## orthorhombic ZnSb (space group Pbca)
r²SCANh results
lattice parameter along the a axis: 6.200 Å
unit-cell parameter b: 7.735 Å
c-axis lattice parameter: 8.135 Å
expt.: a = 6.162 Å (orthorhombic ZnSb, single crystal, 9 K, single-crystal XRD, on the paper's own axes)

## C15 ZrCo2 (space group Fd-3m)
r²SCAN+D4 results
lattice parameter along the a axis: 6.930 Å
expt.: a = 6.9 Å (C15)

## CaFe4Sb12 (space group #204)
r²SCANh results
remark: perhaps far from converged in the k-mesh
ΘD: 311 K

## wurtzite-derived Zn2PN3
r²SCAN-L results
lattice parameter along the a axis: 9.349 Å
unit-cell parameter b: 5.465 Å
c-axis lattice parameter: 4.952 Å
expt.: a = 9.378, b = 5.477, c = 4.924 Å (powder X-ray diffraction, on the paper's own axes)

## cubic spinel cadmium indium oxide, at the r2SCAN geometry
G0W0 from r²SCAN results
computed Eg (direct): 2.84 eV

## calcium wolframate (CaWO4) (space group #88)
r²SCAN+D3 results
computed Eg (direct): 4.59 eV

## A15 Nb3Pb
revPBE+D3 results
lattice parameter along the a axis: 5.270 Å
expt.: a = 5.27 Å (diffraction)

## tetragonal bismuth(III) oxybromide
HSE06+D3 results
maximum phonon frequency at Γ with the non-analytical term correction: 549 cm⁻¹